* Mg2TiSnO6 (R3): r2SCAN optical dielectric constant 4.29, phonon contribution to the static permittivity 12.7, real part of the refractive index 2.07, birefringence 0.021, reflectance R (hν < Eg) 0.122, electronic polarizability volume 13.3 Å³ per formula unit
* KCO₂N₅ (P2₁/c, #14): r2SCAN optical dielectric constant 2.48, phonon contribution to the static permittivity 1.93, real part of the refractive index 1.57, birefringence 0.341, reflectance R (hν < Eg) 0.050, electronic polarizability volume 9.96 Å³ per formula unit
* Ca₂ScCrO₆ (P2₁/c, #14): HSE06 optical dielectric constant 5.66, real part of the refractive index 2.38, birefringence 0.058, reflectance R (hν < Eg) 0.167, electronic polarizability volume 16.4 Å³ per formula unit
* Sr₃Al₂N₄ (C2/c, #15): HSE06 optical dielectric constant 4.93, real part of the refractive index 2.22, birefringence 0.042, reflectance R (hν < Eg) 0.144, electronic polarizability volume 18.6 Å³ per formula unit
* quadruple perovskite LuCu₃Fe₄O₁₂: HSE06 optical dielectric constant 7.86, real part of the refractive index 2.80, birefringence 0.000, reflectance R (hν < Eg) 0.225, electronic polarizability volume 33.0 Å³ per formula unit
* Sb₂SeS₂ (R3̄m, #166): HSE06 optical dielectric constant 16.1, real part of the refractive index 4.02, birefringence 1.322, reflectance R (hν < Eg) 0.362, electronic polarizability volume 25.2 Å³ per formula unit
* CaB₃O₅(OH) (Pna2₁, #33): r2SCAN optical dielectric constant 2.68, phonon contribution to the static permittivity 4.20, real part of the refractive index 1.64, birefringence 0.037, reflectance R (hν < Eg) 0.058, electronic polarizability volume 8.81 Å³ per formula unit; vs experiment: CaB3O5(OH) (phase not stated): refractive index 1.637 (at 589 nm, middle principal value)
* Ba₄Au₂AsP (P2/m, #10): HSE06 optical dielectric constant 8.90, real part of the refractive index 2.98, birefringence 0.146, reflectance R (hν < Eg) 0.248, electronic polarizability volume 50.4 Å³ per formula unit
* Ba₃SrP₂N₆ (P3̄m1, #164): r2SCAN (remark: has imaginary modes) optical dielectric constant 4.43, real part of the refractive index 2.10, birefringence 0.241, reflectance R (hν < Eg) 0.127, electronic polarizability volume 29.6 Å³ per formula unit, highest infrared-active longitudinal optical mode frequency 1147 1/cm
* Ba₂PtO₃ (Immm, #71): HSE06 optical dielectric constant 4.77, real part of the refractive index 2.18, birefringence 0.128, reflectance R (hν < Eg) 0.138, electronic polarizability volume 14.1 Å³ per formula unit
* NaPr₂OsO₆ (P2₁/c, #14): r2SCAN and HSE06 optical dielectric constant 4.40, phonon contribution to the static permittivity 11.5, real part of the refractive index 2.10, birefringence 0.067, reflectance R (hν < Eg) 0.126, electronic polarizability volume 16.8 Å³ per formula unit
* CoF2 (Fm-3m): HSE06 optical dielectric constant 2.62, real part of the refractive index 1.62, birefringence 0.000, reflectance R (hν < Eg) 0.056, electronic polarizability volume 2.59 Å³ per formula unit; vs experiment: CoF2 (P42/mnm): refractive index 1.52 (at 589 nm, in the basal plane); CoF2 (rutile, P42/mnm): electronic permittivity 2.25 (single crystal, in the basal plane, 300 K, infrared reflectivity)
* SrAg2SnSe2S2 (C2): HSE06 optical dielectric constant 6.46, real part of the refractive index 2.54, birefringence 0.299, reflectance R (hν < Eg) 0.190, electronic polarizability volume 30.8 Å³ per formula unit
* RbCaBr3 (Pnma): HSE06 optical dielectric constant 2.82, real part of the refractive index 1.68, birefringence 0.006, reflectance R (hν < Eg) 0.064, electronic polarizability volume 15.4 Å³ per formula unit
* Mg2TeSe (I-42d): HSE06 optical dielectric constant 4.63, real part of the refractive index 2.15, birefringence 0.003, reflectance R (hν < Eg) 0.134, electronic polarizability volume 15.4 Å³ per formula unit
* C4H8MnN2O6 (C2/c): r2SCAN+U+rVV10 and HSE06 optical dielectric constant 2.42, phonon contribution to the static permittivity 2.27, real part of the refractive index 1.56, birefringence 0.200, reflectance R (hν < Eg) 0.047, electronic polarizability volume 15.6 Å³ per formula unit